Q: What does r²SCAN+rVV10 give for InAlAsBi (space group Cm)?
A: The V/N is 30 Å^3/atom.

Task: estimate the DFT (PBE) result for the (010) surface of dinickel germanide (Ni2Ge) (space group No. 62) (slab thickness = 7.7 Å).
Answer: E_vac − E_F 4.8 eV

Q: What does r2SCAN meta-GGA give for neutral V_{Sc} (site 1 of 3) in InN7Sc6 (space group No. 12) (28-atom cell, chemical potentials of the pure elements) (remark: doubtful: it includes the strain energy of another functional's geometry)?
A: The formation energy E_f is 10.1 eV.

Q: What does WC give for the (11-20) CSi7 surface (space group No. 156) (slab thickness = 3.6 Å)?
A: The calculated E_g^dir is 0.721 eV.

Task: estimate the DFT (PBE) result for the (0001) corundum-type indium oxide surface (slab thickness = 9.8 Å).
Answer: E_surf 1.0 J/m²

Task: estimate the PET-MAD-S 1.6 (machine-learned potential) result for the (11-20) AgAl surface (space group No. 187) (slab thickness = 10.2 Å).
Answer: E_surf 1.0 J/m²

Task: estimate the PET-OMAD-S (machine-learned potential) result for MgAg2Al (space group Fm-3m).
Answer: V/N 17 Å^3/atom

Q: What does r2SCAN meta-GGA give for N_{C} (site 2 of 3) in C5Ta4Zr (space group No. 166) (1 out of 20) (remark: doubtful)?
A: The substitutional energy is -1.4 eV.

Q: What does optB88-vdW give for BiBr6Sb (space group No. 146)?
A: The formation energy is -1.0 eV per atom.

Q: What does r2SCAN meta-GGA give for the (001) rocksalt lanthanum arsenide surface (slab thickness = 9.2 Å)?
A: The E_surf is 0.6 J/m².

Task: estimate the SevenNet-l3i5+D3(BJ) (machine-learned potential) result for HfZrSeS5 (space group Pm).
Answer: formation energy -1.3 eV per atom

Task: estimate the HSE06@PBE result for the (010) surface of cotunnite (lead chloride) (slab thickness = 4.5 Å).
Answer: calculated band-gap energy 4.3 eV
Experimentally, PbCl2 (Pnma) has a band gap of 4.86 eV (probably a direct gap, at an unstated temperature, from optical spectra, on microcrystals embedded in NaCl).

Q: What does DFT (PBEsol) give for CoNiSi4 (space group I41/amd)?
A: The lattice parameter along the a axis is 5.330 Å, the unit-cell parameter c is 10.68 Å, the density is 5.035 g/cm^3, the avg. NN distance r_NN is 2.302 Å and the shortest interatomic distance is 2.299 Å.

Task: estimate the DFT (PBEsol) result for antiferrodistortive strontium titanate.
Answer: lattice parameter along the a axis 5.496 Å, unit-cell parameter c 7.816 Å, density 5.162 g/cm^3, avg. NN distance r_NN 2.088 Å and Ti–neighbour distance averaged over the 6 closest atoms 1.952 Å
When SrTiO3 (I4/mcm) is measured, a = 5.51, c = 7.798 Å (tetragonal, below 105 K). When SrTiO3 (Pm-3m) is measured, the density is 5.13 g/cm³ (synthetic).

Q: What does PET-OMAD-S (machine-learned potential) give for the (001) surface of B-Ta2O5 (space group C2/c) (13.4 Å film)?
A: The E_surf is 1.7 J/m².

Q: What does DFT-LDA give for the (010) CGe2Si2Sn surface (space group No. 8) (slab thickness = 3.7 Å) (remark: doubtful: it includes the strain energy of another functional's geometry)?
A: The E_surf is 0.9 J/m².

Task: estimate the DFT (PBEsol) result for a thin film exposing the (0001) face of tantalum disilicide (TaSi2) (~9 Å thick, outermost Si replaced by As) (remark: doubtful).
Answer: DOS within ~0.2 eV of E_F 0.307 states/eV per atom

Task: estimate the rSCAN result for neutral V_{N} (next to 3 Mo and 3 Ti) in Mo3N4Ti (space group No. 187) (32-atom simulation cell).
Answer: DOS within ~0.4 eV of E_F 0.450 states/eV per atom

Q: What does HSE06 hybrid DFT give for the (010) surface of ScCu2InO4 (space group C2/m) (6.4 Å film)?
A: The E_vac − E_VBM is 5.2 eV.

Q: What does LAK give for F_{O} (site 3 of 3) in aluminum tetraoxycarbide (Al4CO4) (space group No. 36) (1 out of 16) (remark: doubtful: it includes the strain energy of another functional's geometry)?
A: The substitutional energy is 3.3 eV.

Q: What does revPBE give for a thin film exposing the (001) face of nickel monoboride (NiB) (approximately 9 Å thick)?
A: The calculated band-gap energy is 0.0 eV.

Task: estimate the DFT (PBE) result for the (010) Ag2GeS3 surface (space group No. 36) (slab thickness = 7.0 Å).
Answer: avg. NN distance r_NN 2.297 Å, extent of the slab's atomic coordinates along the surface normal 4.550 Å and shortest interatomic distance 2.138 Å

Task: estimate the DFT-LDA result for a 2D slab of 2H-molybdenum ditelluride (2-layer stack).
Answer: cleavage energy E_cl 0.2 J/m²

Task: estimate the r2SCAN meta-GGA result for cubic palladium disulfide (remark: doubtful: it includes the strain energy of another functional's geometry).
Answer: formation energy -0.3 eV per atom
As measured, PdS2 (Pbca) has a formation enthalpy of -18.7 kcal/mol (298 K).

Task: estimate the DFT (PBE) result for the (11-20) surface of IrPtAl3 (space group P3m1) (6.3 Å film).
Answer: DOS within ~0.2 eV of E_F 0.449 states/eV per atom

Task: estimate the DFT (PBEsol) result for Cu4KS3 (space group No. 123).
Answer: lattice parameter along the a axis 3.819 Å and unit-cell parameter c 9.187 Å
Measurements on Cu4KS3 (P4/mmm) find a = 3.908, c = 9.28 Å (Cu4KS3 type, single crystal, X-ray diffraction).

Task: estimate the rSCAN result for BSbO4 (space group I-4) (remark: doubtful: it includes the strain energy of another functional's geometry).
Answer: formation energy -1.8 eV per atom

Task: estimate the PBE+D4 result for a 2D slab of rhombohedral antimony selenide (space group No. 166) (3-layer stack).
Answer: cleavage energy E_cl 0.4 J/m²

Q: What does optB86b-vdW give for 3R-MoSSe (space group R3m)?
A: The directionally averaged hole effective mass (harmonic mean) is 0.763 m0.

Q: What does DFT (PBE) give for neutral V_{C} (site 1 of 3) in C5Hf4Zr (space group No. 166) (30-atom simulation cell)?
A: The DOS within ~0.4 eV of E_F is 0.154 states/eV per atom.

Task: estimate the MS2 result for a 2D slab of MoSeTe (space group No. 186) (1-layer slab) (remark: doubtful: it includes the strain energy of another functional's geometry).
Answer: formation energy -0.5 eV per atom

Q: What does DFT (PBE) give for Ga3Ge2 (space group No. 166)?
A: The lattice parameter along the a axis is 3.011 Å, the unit-cell parameter c is 36.69 Å, the density is 6.127 g/cm^3, the avg. NN distance r_NN is 2.990 Å and the shortest interatomic distance is 2.979 Å.